Computed values

formula & symmetry & case & functional & remark & result & measured \\
\hline
rhombohedral TiNiO$_{3}$ & R3c & - & rSCAN & not the ground state & net magnetic moment μ 0.4 μB per atom & TiNiO3 (R-3): saturation moment per atom = 0.446 μB (in a saturating field, 1.5 K, pulsed-field magnetisation) \\
hexagonal TiMoN$_{2}$ & P6$_{3}$/mmc & sheared by +1.5% between the [1-100] and [0001] axes & LAK & - & theoretical electronic band gap 0.0 eV & - \\
triclinic C$_{7}$H$_{8}$O$_{2}$Te & P-1 & at 4 GPa & rev-vdW-DF2 & - & theoretical electronic band gap 1.5 eV & - \\
Ti3C2 & P-3m1 & - & GGA-PBEsol & - & E$_{form}$ -0.8 eV/atom & - \\
KO & Cmce & -0.75% uniaxial strain along [100] & HSE06+BSE & - & binding energy E$_{b}$ of the lowest-energy direct exciton 2.596 eV; spectral position of the lowest-energy bright exciton 3.177 eV & - \\
Ti2BiSb3 & Fmm2 & -0.5% biaxial strain in the (001) plane & PBEsol+DMFT & - & maximum PM-phase persistent d-shell moment 0.084 μ_B; highest instantaneous on-site magnetic moment of the d electrons 1.651 μ_B; m*/m$_{band}$ 1.144 & - \\
monoclinic Ba$_{2}$MgHgO$_{4}$ & P2/m & - & GGA-PBEsol & - & average distance from the Mg site to its 2 nearest neighbors 1.840 Å & - \\
Sc2MnGa & P4/mmm & - & r²SCAN & - & net magnetic moment μ 0.7 μB per atom & - \\
orthorhombic TaNb$_{2}$MoS$_{8}$ & Pmm2 & at 1.5 GPa & GFN1-xTB (tight binding) & doubtful: this method may have relaxed the cell to another structure than the given one & atomic volume 16 Å³/atom & - \\
orthorhombic Fe$_{2}$CoNi$_{4}$ & Imm2 & - & GGA-PBEsol & - & net magnetic moment μ 1.3 μB per atom & - \\
Pb2Sn2MgSe5 & R3m & on the lattice of Pb2Sn2MgS5 & r2SCAN-L & - & density of electronic states g(E) within roughly 0.2 eV on either side of the Fermi level 0.029 states/eV per atom & - \\
TaMoCo4Al2 & P4/mmm & +0.75% biaxial strain in the (001) plane & MACE-MPA-0 (machine-learned potential) & - & strain energy 0.250 meV atom⁻¹; mean in-plane stress σ$_{∥}$ (positive = tensile) 0.440 GPa & - \\
tetragonal Hf$_{2}$VPb & P4/mmm & - & GGA-PBEsol & - & atomic volume 20 Å³/atom & - \\
rhombohedral Sr$_{3}$In$_{2}$O$_{4}$Te$_{2}$ & R-3m & - & HSE12 & - & theoretical electronic band gap 0.0 eV & - \\
trigonal Sn$_{2}$GeS$_{6}$ & P-3m1 & - & rev-vdW-DF2 & - & theoretical electronic band gap 0.6 eV & - \\
rhombohedral VPbO$_{2}$ & R-3m & - & r²SCAN & - & net magnetic moment μ 0.5 μB per atom & - \\
monoclinic GdY$_{3}$Al$_{4}$O$_{12}$ & Pm & - & SevenNet-0 (machine-learned potential) & - & VRH shear modulus G 97.41 GPa; Hill Young's modulus E$_{H}$ 248.5 GPa; Poisson's ratio (Voigt–Reuss–Hill average) 0.275; polycrystalline longitudinal sound velocity 7.421 km/s; shear sound speed (polycrystalline) 4.132 km/s; Debye temperature (elastic) 624.9 K & - \\
NbPt3S4Se4 & P-6m2 & - & LAK & - & density of electronic states g(E) within roughly 0.4 eV on either side of the Fermi level 0.569 states/eV per atom & - \\
trigonal Mo2SSeTe2 & P3m1 & - & revTPSS & doubtful: it includes the strain energy of another functional's geometry & E$_{form}$ -0.5 eV/atom & - \\
CsFeF6 & R-3 & - & HSE & - & theoretical electronic band gap 3.6 eV & - \\
tetragonal Cr$_{8}$Ru & I4/mmm & - & r²SCAN & - & atomic volume 12 Å³/atom & - \\
monoclinic benzene (C6H6) & P21/c & +3% biaxial strain in the (001) plane & rVV10 & - & atomic volume 9 Å³/atom & unstrained C6H6 (P21/c): volume = 8.37 Å³/atom (120 K, diffraction) \\
monoclinic SrCa$_{3}$Zn$_{2}$N$_{2}$As$_{2}$ & Pm & - & GGA-PBEsol & - & theoretical electronic band gap 0.6 eV & - \\
tetragonal Hf$_{4}$CoP & P4/mcc & -1.5% uniaxial deformation along [001] & r²SCAN & - & lattice parameter a 6.315 Å; lattice parameter c 5.288 Å; mass per unit volume 12.66 g/cm^3; mean NN distance 2.658 Å; minimum distance from Hf to its nearest neighbors 2.665 Å; first-shell Hf bond distance (max.) 3.409 Å & - \\